Calculated properties

Compound	Symmetry	System	experiment	Functional	Remark	Result
Mg2CdZnO4 (magnesium cadmium zinc oxide)	No. 8	-	-	HSE06	-	theoretical band gap 3.0 eV
Ni8Sn intermetallic	No. 139	under biaxial strain of +1.5% in the (001) plane	-	SevenNet-l3i5 (machine-learned potential)	-	volume 12 Å³ per atom
Cs2NaAlCl6 (cesium sodium aluminum chloride)	No. 225	-	-	PBEsol+D3(BJ)	-	theoretical band gap 4.0 eV
Mn2FeSn intermetallic	No. 216	-	Mn2FeSn (alloy, P63/mmc): saturation moment per atom 1.045 μB (5 K, neutron powder diffraction)	MS-B86bl	-	net magnetic moment 2.2 μB per atom
CaAgO2 (calcium silver oxide)	No. 123	with the lattice vectors of SrAgO2	-	MACE-MPA-0 (machine-learned potential)	without LO-TO splitting	highest zone-center phonon frequency 523 cm⁻¹
MnCu2Ga intermetallic	No. 225	-	-	PBEsol	-	net magnetic moment 0.9 μB per atom
ZrMoSi (zirconium molybdenum silicide)	No. 69	-	-	PET-OMAD-S (machine-learned potential)	-	shear modulus (Hill average) 93.81 GPa; Young's modulus (Hill average) 236.8 GPa; Poisson's ratio (Hill average) 0.262; longitudinal speed of sound in a polycrystal 6.269 km/s; transverse speed of sound in a polycrystal 3.559 km/s; elastic Debye temperature 466.7 K
V2Fe intermetallic	No. 15	with the lattice vectors of Mn2Fe	-	vdW-DF-cx	-	density of states within about 0.2 eV of the Fermi level 1.305 states/eV per atom
Sn3TeS3Se2	No. 8	-	-	HSE06+D3(BJ)	-	theoretical band gap 0.6 eV
HfTiNbAu intermetallic	No. 99	-	-	PBEsol	without LO-TO splitting	highest zone-center phonon frequency 247 cm⁻¹
CuAuAgIn intermetallic	No. 131	-	-	HSE06	-	formation energy -0.1 eV per atom
PtSi2 (platinum silicide)	No. 58	-	-	r2SCAN	-	formation energy -0.4 eV per atom
Sr2AuGa3	P-6m2	-	-	PBEsol	-	resistivity at 300 K 38 μΩ cm
NiZnGa	P42/mmc	-	-	PBEsol+DMFT	-	largest lasting moment of a d shell in the paramagnet 0.036 μB; largest instantaneous moment of a d shell 0.944 μB; mass enhancement of the quasiparticles 1.133
Cs2Li2ThO4 (cesium lithium thorium oxide)	No. 12	-	-	HLE16	doubtful	hole mass (harmonic mean over directions) 5.328 m_e
Hg2Cd2S3Se	No. 25	-	-	PBEsol	-	lowest optical phonon at the zone centre (negative if imaginary) 24.79 cm⁻¹; mean lattice thermal conductivity at 300 K 1.616 W/(m K); mean lattice thermal conductivity at 300 K with a single isotope of each element 1.630 W/(m K)
Al2Co intermetallic	No. 123	-	-	PET-OMat-S (machine-learned potential)	-	shear modulus (Hill average) 77.66 GPa; Young's modulus (Hill average) 191.6 GPa; highest zone-centre vibration of the computed cell 406.5 cm⁻¹; Poisson's ratio (Hill average) 0.234; longitudinal speed of sound in a polycrystal 7.308 km/s; transverse speed of sound in a polycrystal 4.308 km/s
RbCsH4N2	No. 6	with the lattice vectors of CsKH4N2	-	HSE06	-	theoretical band gap 3.4 eV
Cs2SiCl5Br	I4mm	-	-	LDA	doubtful	hole mass (harmonic mean over directions) 1.557 m_e
ZrCuGa intermetallic	No. 216	-	-	vdW-DF-cx	-	density of states within about 0.2 eV of the Fermi level 0.070 states/eV per atom
hcp Cd	-	external pressure of 6 GPa	-	PET-OMat-S (machine-learned potential)	without LO-TO splitting	highest zone-center phonon frequency 164 cm⁻¹
MoTeS4	No. 10	-	-	LDA	-	density of states within about 0.2 eV of the Fermi level 0.742 states/eV per atom; spin polarisation near the Fermi level -6.57 %; largest spin moment on one atom 0.291 μB
BaCd3Se4 (barium cadmium selenide)	No. 194	-	-	r2SCAN	doubtful	hole mass (harmonic mean over directions) 0.537 m_e
SrNi2Si (strontium nickel silicide)	No. 166	-	-	HSE06	-	volume 18 Å³ per atom
Al5PSb4	R3m	-	-	HSEsol	-	theoretical smallest direct gap 0.898 eV
NbCs3O2S2	No. 44	-	-	r2SCAN	-	mean electron effective mass 0.64 electron masses
BaBeSi	Pnma	-	-	LDA	without LO-TO splitting	highest zone-center phonon frequency 549 cm⁻¹
CaMgSe2 (calcium magnesium selenide)	No. 115	-	-	r2SCAN	-	highest zone-centre vibration of the computed cell 281.6 cm⁻¹; energy of mixing from MgSe and CaSe in the F-43m structure 34.93 meV/atom
Ti3Ru2Cu intermetallic	No. 123	-	-	r2SCAN	-	volume 14 Å³ per atom
Pb2Sb2O7	C2/m	-	-	LDA	doubtful	mean electron effective mass 0.50 electron masses
ZnPdNiIn intermetallic	No. 216	-	-	SOGGA11	-	volume 16 Å³ per atom
As5AlN3P3	P3m1	-	-	HSE06	without LO-TO splitting	highest zone-center phonon frequency 716 cm⁻¹